Computed values

ZnMn2Te4 (Fd-3m), -1.5% biaxial strain in the (111) plane
functional: CHGNet 0.3.0 (machine-learned potential)
volume per atom: 27.6 Å³ per atom

InScGaAlO6 (R3), +0.75% uniaxial strain along [0001]
functional: MACE-MPA-0 (machine-learned potential)
volume per atom: 10.9 Å³ per atom

Zr3SnO8 (Pm-3m)
functional: rigid-ion Morse (force field)
volume per atom: 11.0 Å³ per atom

Co (Fm-3m)
functional: LDA
aggregate shear-wave velocity VS: 3.615 km/s
elastic Debye temperature θD: 557.3 K
experiment: Debye temperature = 410 K (cubic); Co (hcp, P63/mmc): transverse speed of sound = 3037 m/s (polycrystal)

RuNiGeSi (Pmn2_1), -3% uniaxial strain along [100]
functional: r2SCAN
volume per atom: 13.2 Å³ per atom

Cs6CoZnCl10 (I-42m), at 3 GPa
functional: PBEsol
volume change: -13.59 %

Ti2AlN MAX phase, -3% biaxial strain in the (0001) plane
functional: r2SCAN
density of electronic states g(E) within roughly 0.2 eV on either side of the Fermi level: 0.430 states/eV per atom

Pt8GeSi3 (Pm)
functional: PET-OMat-S (machine-learned potential)
volume per atom: 15.3 Å³ per atom

ordered Mg0.5Zn0.5O (P3m1), +1% biaxial strain in the (0001) plane
functional: GW (G₀W₀@PBE)
computed smallest valence-to-conduction band gap at the same k-point: 3.538 eV
experiment: Mg0.5Zn0.5O (alloy, P63mc): band gap = 4.5 eV (film)

BaSrSnTiO6 (Pmm2)
functional: SevenNet-l3i5 (machine-learned potential)
polycrystalline shear modulus in the Voigt-Reuss-Hill approximation: 81.57 GPa
VRH-averaged elastic modulus E: 203.2 GPa
Poisson's ratio (Voigt–Reuss–Hill average): 0.245
longitudinal sound speed in the polycrystalline material: 6.378 km/s
aggregate shear-wave velocity VS: 3.705 km/s
elastic Debye temperature θD: 512.5 K

Cd4HgS5 (P63mc)
functional: PBE+D3
computed VBM–CBM gap: 0.67 eV

Fe3Ni3AlSb (Amm2), +0.75% biaxial strain in the (001) plane
functional: PBEsol
volume per atom: 12.1 Å³ per atom

KLaV2O6 (P4/mmm)
functional: PBE
computed VBM–CBM gap: 0.00 eV

GeC (P6_3/mmc), started as P63/mmc
functional: rev-vdW-DF2
E_f: 0.86 eV/atom

Si2CGe (Cm), -2.4% biaxial strain in the (010) plane
functional: PBEsol
remark: doubtful
strain energy: 12.72 meV per atom

antiperovskite Ca3SnO
functional: PBE
volume per atom: 22.7 Å³ per atom
experiment: volume = 22.59 Å³/atom (diffraction)

BaCaHf2O6 (P4/mmm)
functional: LDA
computed VBM–CBM gap: 3.53 eV

WMo3O12 (Pm), -1.2% uniaxial strain along [100]
functional: rev-vdW-DF2
distance from tungsten to the furthest atom in its first coordination sphere: 2.014 Å
avg. transverse strain εT: 0.424 %

BiTeCl (P6_3mc), +1.5% uniaxial strain along [0001]
functional: r2SCAN+D3(BJ)
cell length a: 4.252 Å
lattice parameter c: 12.83 Å
mass per unit volume: 6.154 g/cm³
average nearest-neighbor distance: 2.987 Å
min. Bi–1NN distance: 2.974 Å
distance from bismuth to the furthest atom in its first coordination sphere: 3.014 Å
experiment: unstrained BiTeCl (P63mc): a = 4.241 Å

TiNbCN (P4/mmm)
functional: r2SCAN
density of electronic states g(E) within roughly 0.2 eV on either side of the Fermi level: 0.361 states/eV per atom
mean Fermi speed: 7.683 10⁵ m/s

HfSeTe (P3m1)
functional: PBE+D3(BJ)
density of electronic states g(E) within roughly 0.2 eV on either side of the Fermi level: 0.220 states/eV per atom
mean Fermi speed: 4.166 10⁵ m/s

LiPd2Si (Fm-3m)
functional: PET-OMAD-S (machine-learned potential)
volume per atom: 12.6 Å³ per atom

Ba3ZrTi2O9 (Cmmm), -3% uniaxial strain along [100]
functional: PBE
computed VBM–CBM gap: 1.96 eV

TiHfCN (R3m), +3.6% uniaxial strain along [1-100]
functional: PBE
density of electronic states g(E) within roughly 0.2 eV on either side of the Fermi level: 0.317 states/eV per atom
mean Fermi speed: 6.205 10⁵ m/s
strain energy: 18.49 meV per atom
applied uniaxial stress (σ > 0 for tension): 14.34 GPa

ordered VGe0.25Sn0.75 (Cm)
functional: PBEsol
remark: without LO-TO splitting
highest-frequency Γ mode without LO–TO splitting: 292 cm-1

BaSrZr2O6 (Amm2)
functional: PBE0@PBE
computed VBM–CBM gap: 5.79 eV

CoRu2 (P-3m1)
functional: PBE
density of electronic states g(E) within roughly 0.2 eV on either side of the Fermi level: 1.368 states/eV per atom
mean Fermi speed: 3.920 10⁵ m/s
spin polarization near EF: 1.58 %
largest on-site spin moment: 1.020 Bohr magnetons

MgAgZn2 (Fm-3m)
functional: PET-OMat-S (machine-learned potential)
lowest optical phonon frequency at Γ (imaginary shown as negative): 110.7 cm-1

ZrW4Ti3Si8 (Pm)
functional: MACE-MPA-0 (machine-learned potential)
remark: doubtful: it relaxed to a cell whose proportions differ from the given one's by over 8%
E_f: -0.39 eV/atom

Al2LuScO6 (P-6m2)
functional: HSE06
computed VBM–CBM gap: 4.30 eV

CuIn3As2Se2 (P-4m2)
functional: HSE06
computed VBM–CBM gap: 0.49 eV

Sc2Y2AlN5 (R3m)
functional: PBE
computed VBM–CBM gap: 0.15 eV